{"compound": "AlGaO3", "space_group": "Cm, monoclinic", "system": "uniaxial strain ∥ [001]: +1.6%", "method": "r2SCAN meta-GGA", "computed band gap [eV]": 3.85, "experiment": "AlGaO3 (alloy, R-3c): band gap = 6.45 eV (film, XPS energy-loss onset)"}
{"compound": "Al5InP6", "space_group": "Cm, monoclinic", "system": "uniaxially strained by -3% along [010], zero transverse strain", "method": "DFT (PBE)", "remark": "doubtful", "mean electron mass [electron masses]": 0.35}
{"compound": "NbSSe", "system": "two-dimensional structure, +1.5% in-plane uniaxial strain perpendicular to the shortest lattice vector", "method": "DFT-LDA", "remark": "doubtful", "work function [eV]": 5.89}
{"compound": "Al9Co2", "space_group": "P21/c, monoclinic", "method": "DFT (PBE)", "density [g/cm³]": 3.609, "mean distance to the nearest neighbour [Å]": 2.438, "lattice constant a [Å]": 6.204, "lattice constant b [Å]": 6.284, "lattice constant c [Å]": 8.544, "β of the conventional cell [°]": 94.88, "experiment": "density = 3.572 g/cm³ (X-ray), a = 6.213 Å (X-ray diffraction, on the paper's own axes)"}
{"compound": "CuGaInO4", "space_group": "R3m, rhombohedral", "method": "DFT (PBE)", "volume [Å³ per atom]": 12.2}
{"compound": "Co5W", "space_group": "Pmmm, orthorhombic", "method": "DFT (PBEsol)", "energy of formation [eV per atom]": 0.06}
{"compound": "CMoNTa", "space_group": "P3m1, trigonal", "method": "DFT-LDA", "energy of formation [eV per atom]": -0.67}
{"compound": "AsIn3NP", "space_group": "P3m1, trigonal", "method": "revTPSS", "density of states within about 0.2 eV of the Fermi level [states/eV per atom]": 0.118}
{"compound": "D022 niobium trialuminide", "space_group": "I4/mmm, tetragonal", "method": "DFT-LDA", "volume [Å³ per atom]": 15.3}
{"compound": "SrC2N2S2", "space_group": "C2/c", "system": "-2% biaxial strain in the (001) plane", "method": "r2SCAN meta-GGA", "lattice constant a [Å]": 9.818, "lattice constant b [Å]": 6.477, "lattice constant c [Å]": 8.225, "density [g/cm³]": 2.588, "mean distance to the nearest neighbour [Å]": 1.520, "shortest distance from S to its first shell of neighbours [Å]": 1.616, "experiment": "SrC2N2S2 (C2/c): a = 9.855, b = 6.629, c = 8.196 Å (diffraction, on the paper's own axes)"}
{"compound": "S2Se2VW", "space_group": "P-6m2, hexagonal", "method": "r2SCAN meta-GGA", "net moment [μB per atom]": 0.15}
{"compound": "Co6CuRhTa4", "space_group": "Cm, monoclinic", "system": "at a pressure of 3 GPa", "method": "DFT (PBEsol)", "volume [Å³ per atom]": 12.6}
{"compound": "AlGaN2", "space_group": "P3m1, trigonal", "system": "uniaxial strain ∥ [1-100]: -1.5%", "method": "MACE-MPA-0 (machine-learned potential)", "lowest optical phonon at the zone centre (negative if imaginary) [cm⁻¹]": 172.4}
{"compound": "Au3BrCl2", "space_group": "I4/mmm, tetragonal", "method": "PET-OMAD-S (machine-learned potential)", "volume [Å³ per atom]": 21.0}
{"compound": "AsBrNb", "system": "two-dimensional structure", "method": "MS2", "density of states within about 0.2 eV of the Fermi level [states/eV per atom]": 0.999}
{"compound": "AlSe (aluminum monoselenide)", "system": "two-dimensional structure, uniaxial Δa/a0 = +0.75%, with a the shortest lattice vector", "method": "GLLB-SC", "computed band gap [eV]": 2.95}